Calculated properties

When Sr2Zr3O8 (C2/m) is calculated with HSE06, the calculated E_gap is 5.56 eV. When Ba3Sc2Cu2O5S2 (I4/mmm) is calculated with evGW@r2SCAN, the calculated E_gap is 3.18 eV. In experiments on Ba3Sc2Cu2O5S2 (I4/mmm), the band gap is 3.27 eV (powder, diffuse reflectance). We ran WC on La₂YMoO₆ (P1, no. 1) (remark: not the ground state) and found that its calculated E_gap is 0.58 eV. We ran DD-r2SCANH on tetragonal BaO2 (I4/mmm) (-1% uniaxial strain along [100]) and found that its calculated E_gap is 5.15 eV. When ordered ZnGeP₀.₅As₁.₅ (C2, no. 5) is calculated with HSE06, the calculated E_gap is 1.37 eV. When Na2CaHfTe4 (P2/m) (-1.6% biaxial strain in the (001) plane) is calculated with HSE06, the calculated E_gap is 0.75 eV. When VMoNbS6 (Cm) (-2% biaxial strain in the (001) plane) is calculated with r2SCAN+D3(BJ), the calculated E_gap is 0.00 eV. We ran HSE06 on Rb₂MgI₄ (I4/mmm, no. 139) (on the lattice of Cs2MgI4) and found that its calculated E_gap is 3.43 eV. When NaBeAs (P6₃/mmc, no. 194) is calculated with PBEsol, the calculated E_gap is 1.24 eV. We ran HSE06 on Nb₂Au₃ (Fmmm, no. 69) and found that its calculated E_gap is 0.00 eV. We ran HSE06 on ε-Ti2N (P42/mnm) (-3% biaxial strain in the (110) plane, other dimensions held) and found that its calculated E_gap is 0.00 eV. When Ti₃WRu₄ (P4/mmm, no. 123) is calculated with HSE06, the calculated E_gap is 0.00 eV.